Calculations on epsilon-Bi2O3 [Pccn] (-0.5% biaxial strain in the (100) plane) with PBEsol yield an a of 4.963 Å, a b-axis lattice constant of 12.57 Å, a length of lattice vector c of 5.567 Å, a ρ$_{calc}$ of 8.907 g/cm^3, an average nearest-neighbor distance of 2.129 Å and a minimum first-shell distance around Bi of 2.111 Å. Measurements on Bi2O3 (Pccn) find a = 4.955, b = 12.73, c = 5.585 Å (293 K, diffraction, on the paper's own axes). Measurements on unstrained Bi2O3 (α, P21/c) find a density of 9.4 g/cm³ (X-ray density). Calculations on zinc blende ZnS [F$\bar{4}$3m] (-1% (001) biaxial strain) with LDA yield a total energy per atom referenced to zero strain of 1.335 meV per atom and a ⟨σ$_∥$⟩ (tension positive) of -1.051 GPa. Calculations on Mn$_2$TeSe [P$\bar{6}$m2] (at p = 3 GPa) with PBEsol yield a density of states within about 0.4 eV of the Fermi energy of 0.834 states/eV per atom, a spin polarization near E$_F$ of -56.37 % and a maximum spin magnetic moment on a single atom of 4.078 μB. With PET-OMAD-S (machine-learned potential), we obtain for InScYN$_3$ [I4mm] (-1% (100) biaxial strain) a total energy per atom referenced to zero strain of 3.043 meV per atom and a ⟨σ$_∥$⟩ (tension positive) of -3.800 GPa.